Simulation summary

1. PbSn2SSe2 (10-10) surface (P-3m1, #164), 14.5 Å film: HSE06 computed smallest direct gap 0.553 eV
2. HgZrS3 (11-20) surface (R-3c, #167), 13.2 Å film: WC electron affinity 5.17 eV
3. Ca2Mg4As3N (Cm, #8): PBE mean distance from N to its 4 nearest neighbours 2.216 Å, mean distance from As to its 4 nearest neighbours 2.685 Å
4. W3GeSi5 (Fmm2, #42), tungsten-site vanadium (next to 1 Ge and 9 Si), 1 in 9: r2SCAN lattice constant a 4.556 Å, lattice constant b 13.66 Å, lattice constant c 7.863 Å, mean distance from the doped site to its 10 nearest neighbours 2.594 Å, change in volume per atom -0.620 %
5. VRuO4 (P21/c): PBE density of states within about 0.4 eV of the Fermi level 0.808 states/eV per atom
6. Ti2N2ClBr (Pmm2, #25), bromine-site tellurium (Te_Br), 1 in 4: PBE+D3(BJ) lattice constant a 3.258 Å, lattice constant b 3.954 Å, lattice constant c 8.200 Å, mean distance from the doped site to its 2 nearest neighbours 2.776 Å, change in volume per atom 1.678 %
7. beta-Si3N4 (P63/m), neutral Si vacancy, 28-atom cell, N-rich: LDA (remark: doubtful: it includes the strain energy of another functional's geometry) formation energy 9.04 eV
8. VW3Ge2Si6 (C2/m, #12): r2SCAN density of states within about 0.4 eV of the Fermi level 0.240 states/eV per atom
9. elemental ruthenium: SevenNet-l3i5 (machine-learned potential) volume 13.9 Å³ per atom [observed: volume = 13.55 Å³/atom (diffraction)]
10. Mg2CdPbF8 (I4/mmm): PET-MAD-S 1.6 (machine-learned potential) (remark: doubtful: the cell and its end members may not have kept one structure) energy of mixing from MgCdF4 and MgPbF4 in the P4/mmm structure 18.72 meV/atom
11. InAl3C3 (P-6m2): MACE-MPA-0 (machine-learned potential) bulk modulus 138 GPa
12. In2Al3As5 (R3m), (11-20) surface, 8.3 Å film: PBEsol electron affinity 4.14 eV